With DFT-LDA, we obtain for LaPtAsO (space group P4/nmm, #129) a ΔEf of -2.03 eV/atom.

With DFT (r2SCAN), we obtain for Pd4Ni (space group Fmmm, #69) a V/N of 14.2 Å3/atom.

With DFT (r2SCAN), we obtain for BiInS3 (space group P21/m, #11) (+1.6% biaxial strain in (010), no Poisson relaxation) a mean nearest-neighbor separation of 2.652 Å, a minimum first-shell distance around In of 2.621 Å and a longest center-to-vertex distance in the In coordination polyhedron of 2.705 Å.

With hybrid DFT (HSE06), we obtain for Cu5Si (space group P-62m, #189) (-3% [11-20] uniaxial strain, lateral dimensions fixed) a calculated VBM–CBM gap of 0.00 eV.

With hybrid DFT (HSE06), we obtain for wurtzite H4NF (under 3 GPa pressure) a V/N of 9.3 Å3/atom. Experimentally, H4NF (P63mc) at ambient pressure has a volume of 10.17 Å³/atom (diffraction).

With DFT (r2SCAN), we obtain for Y2S3 (space group R-3) a minimum optical phonon frequency ω_min at the Γ point (imaginary modes negative) of 93.10 cm⁻¹, a ⟨ε∞⟩ of 5.222, a polarization-averaged long-wavelength refractive index of 2.285 and a birefringence (ne − no) of -0.120. In the lab, Y2S3 (P21/m) shows a refractive index of 2.61 (at 589 nm, only one index listed).

Calculations on Si3C (space group P-3m1, #164) with hybrid DFT (HSE06) (remark: without LO-TO splitting) yield a highest optical phonon frequency at Γ of 782 cm⁻¹.

With DFT-LDA, we obtain for Sn2PbSi5 (space group Cm, #8) a minimum optical phonon frequency ω_min at the Γ point (imaginary modes negative) of 51.27 cm⁻¹.